Compound  Space group  Case  Functional  Volume [Å³ per atom]  measured
Cu$_5$AuAg$_2$In$_6$Sn$_2$  Fmm2, orthorhombic  -  GGA-PBEsol  19  -
manganese sulfide (MnS)  I$\bar{4}$m2, tetragonal  -  r²SCAN  21  MnS (F-43m): volume 21.95 Å³/atom (diffraction)
AgCuSe6  C2/m  -  rev-vdW-DF2  24  -
K2Sn4SeS7  P1  +1% biaxial strain in the (010) plane  HSE  31  -
YLu$_2$TaO$_7$  Cmcm, orthorhombic  -  SevenNet-0 (machine-learned potential)  13  -
C16H30Si2  P-1  at 2 GPa  r2SCAN+D3(BJ)  8  C16H30Si2 (P-1) at ambient pressure: volume 9.78 Å³/atom (178 K, diffraction)
Rb$_4$PtAs$_2$  R$\bar{3}$m, rhombohedral  under 1.5 GPa pressure  vdW-DF3-opt2  36  -
Ta$_3$Mo$_5$  Imm2, orthorhombic  under 4 GPa pressure  r2SCAN+rVV10  16  -